First-principles data

| Formula | Symmetry | Theory | Volume per atom [Å³/atom] | experiment |
|---|---|---|---|---|
| La2Rh2Cd | P4/mbm | DFT (LDA) | 21.7 | - |
| W2Mo3Si3 | Ibam | DFT-PBEsol | 14.1 | - |
| Ti3Cu4 | I4/mmm | DFT-PBEsol | 13.4 | volume = 13.86 Å³/atom (diffraction) |
| HfTi2Ge | Cmcm | DFT-r2SCAN | 17.7 | - |
| Ti2NiSi2 | P4/mbm | DFT-r2SCAN | 13.7 | - |
| BaSrGdBiO6 | P21 | r²SCAN+rVV10 | 15.5 | - |
| Cs2Se | Pnma | r²SCAN+rVV10 | 42.7 | - |
| Hf3ZrC2 | R-3m | r²SCAN+rVV10 | 16.6 | - |
| UMg16Al12 | I-43m | DFT-r2SCAN | 19.9 | - |
| V16AsSe15 | Cm | DFT-r2SCAN | 18.3 | - |
| FePt4 | I4/m | DFT-r2SCAN | 14.8 | - |
| Y2NiAlGe5 | Amm2 | DFT-r2SCAN | 19.2 | - |
| La3BiSe6 | Cmc21 | r²SCAN+rVV10 | 30.5 | - |
| Ti8Si | C2/m | DFT-PBEsol | 15.7 | - |
| Mg2VN3 | Cmc21 | DFT-r2SCAN | 12.0 | - |
| Ge(TeO3)2 | P21/c | DFT-r2SCAN | 15.3 | volume = 14.81 Å³/atom (293 K, diffraction) |
| Gd4PdO7 | P-1 | DFT-r2SCAN | 13.9 | - |
| Bi2Sb2Te3 | R-3m | r²SCAN+rVV10 | 33.4 | - |
| Ca16VSi7O32 | P1 | DFT-r2SCAN | 12.4 | - |
| Cs2NaAsBr6 | Fm-3m | r²SCAN+rVV10 | 33.2 | - |
| Y31TcAg32 | Im-3m | DFT-r2SCAN | 23.5 | - |
| ZrSiSe | P4/nmm | DFT-r2SCAN | 18.8 | volume = 18.30 Å³/atom (diffraction) |
| SrRhO3 | Pnma | DFT-r2SCAN | 12.1 | - |
| LiThCu4 | F-43m | DFT-r2SCAN | 15.6 | - |